DFT results

Pd2In3 (P-3m1, #164), beryllium on the palladium site (BePd), 1 in 18 by HSE06 → DOS near E_F (about ±0.4 eV) 0.215 states/eV per atom
CdZn4Se4Te(1 0 0) slab (Imm2, #44), 8.2 Å film by r2SCAN → surface energy per unit area 0.34 J/m^2
HfCu8In3 (P3m1, #156), neutral indium-site vacancy (VIn) (next to 12 Cu and 4 In), 36-atom cell by r2SCAN → DOS near E_F (about ±0.4 eV) 0.282 states/eV per atom
YRh2B2C(1 0 0) slab (I4/mmm, #139), 7.5 Å film by r2SCAN → surface energy per unit area 2.02 J/m^2
In2Ga4P3As3 (P-4m2, #115), neutral hydrogen in an interstitial position (H_{i}), 24-atom cell by r2SCAN → maximum change in position of a host atom 0.477 Å
La2CoCrO6 (R-3), neutral La vacancy, 40-atom cell by SOGGA → cell spin magnetic moment 8.997 μ_B, maximum atom-resolved spin moment 2.101 μ_B
WPd12(0 0 1) slab (Im-3, #204), 3.7 Å film by PBEsol → surface energy per unit area 2.04 J/m^2
MgV2P2O10 (C2/m, #12) by PBEsol+SOC → maximum atom-resolved spin moment 0.981 μ_B, maximum absolute site-resolved orbital moment m_orb 0.019 μ_B
Nb2CP MAX phase(11-20) slab, 8.2 Å film by PBEsol → work function φ 4.13 eV
Au4Zn3In (P4/mmm), neutral Zn vacancy (site 2 of 3), 32-atom cell, from the pure elements by r2SCAN+D3(BJ)-ATM+SOC → E_f 0.50 eV
SiGe3S4Se4 (P1) by HSE06+D3 → average nearest-neighbor distance around Ge (CN = 4) 2.291 Å
Zr2CoGe(0 0 1) slab (P21/m, #11), 13.7 Å film by PET-OMat-S (machine-learned potential) → surface energy per unit area 1.51 J/m^2
Hf2TiTaS2Te5Se (Pm, #6) by LDA (remark: doubtful: it includes the strain energy of another functional's geometry) → mixing energy relative to Hf3TaS2Te5Se and Ti3TaS2Te5Se in the Pm structure -4.569 meV per atom
GdGa2(11-20) slab (P6/mmm, #191), 8.4 Å film by HSE06 → magnetic moment per atom 2.52 μ_B/atom
Cu8In(1 0 0) slab (I4/mmm, #139), 7.8 Å film by PBEsol (remark: doubtful) → DOS near E_F (about ±0.2 eV) 0.274 states/eV per atom
Ba2MnO3 (C2/c, #15), fluorine on the oxygen site (FO) (site 2 of 4), 1 in 12 by HISS (remark: not the ground state) → computed largest E_g near the Fermi energy 1.484 eV, computed ε(lowest unoccupied) − ε(highest occupied) 1.484 eV, cell spin magnetic moment 19 μ_B, maximum atom-resolved spin moment 4.175 μ_B
NbVC(0 1 0) slab (C2/m, #12), 9.0 Å film by HISS → work function φ 3.15 eV
Zr5MnSb2(1 0 1) slab (I4/mcm, #140), 12.2 Å film by MS-PBEl (remark: doubtful) → magnetic moment per atom 0.13 μ_B/atom
SrS2O6 (R3), sheet, 3 layers by r2SCAN → ionization potential 8.33 eV
Mo2V2S5Se3 (P1, #1), indium on the molybdenum site (In_{Mo}) (next to 3 S and 3 Se), 1 in 4 by r2SCAN+D3(BJ) (remark: doubtful: the cells may be in different spin or electronic states, so their differences needn't come from the stated change) → DOS near E_F (about ±0.4 eV) 0.474 states/eV per atom
CaLaAgSe3 (P21/m, #11), neutral calcium-site vacancy (VCa), 24-atom cell, from the pure elements by r2SCAN+D4 (remark: doubtful: it includes the strain energy of another functional's geometry) → E_f 6.11 eV
RhCoNi4Al6 (Pmm2), neutral Ni vacancy (site 2 of 4), 24-atom cell, from the pure elements by r2SCAN+rVV10 (remark: doubtful: it includes the strain energy of another functional's geometry) → E_f 1.00 eV
Y5PtS4 (I4/mmm), (100) surface, 3.9 Å film by r2SCAN → DOS near E_F (about ±0.2 eV) 1.207 states/eV per atom
Sc4Ru2ZnGa(11-20) slab (R-3m, #166), 9.1 Å film by HSE06 → DOS near E_F (about ±0.2 eV) 0.524 states/eV per atom
Sr2SnS3(0 0 1) slab (C2/c, #15), 15.9 Å film by SG4 → computed bandgap energy 1.86 eV
MgCd2Hg2Te5(1 0 0) slab (Imm2, #44), 9.2 Å film by r2SCAN → conduction band minimum below the vacuum level 4.00 eV
Zr2NiP2 (P63/mmc, #194) by r2SCAN+rVV10 → formation energy per atom -1.44 eV/atom
zinc-blende ZnS (F-43m), Co substituting for Zn, 1 in 27 by B1WC (remark: doubtful: the step to a band edge, which was taken from another method's bands, may not hold here) → computed largest E_g near the Fermi energy 2.951 eV, computed ε(lowest unoccupied) − ε(highest occupied) 2.951 eV; vs experimental value: undoped ZnS (F-43m): band gap = 3.7 eV (295 K, optical transmission)
Ge9Si7 (Cm), neutral Ge vacancy (site 3 of 9), 48-atom cell, Si-rich by PET-MAD-S 1.6 (machine-learned potential) → E_f 3.06 eV
Mn3GeSn2 (P6/mmm, #191), magnesium on the tin site (MgSn), 1 in 12 by r2SCAN → DOS near E_F (about ±0.4 eV) 0.490 states/eV per atom, spin polarisation near the Fermi level -32.31 %, maximum atom-resolved spin moment 2.854 μ_B
PtPdNi2 (R-3m, #166) by PBEsol → magnetic moment per atom 0.50 μ_B/atom
Ti (P6/mmm), As substituting for Ti (11-fold site), 1 in 36 by PET-MAD-S 1.6 (machine-learned potential) → substitution energy E_sub -1.81 eV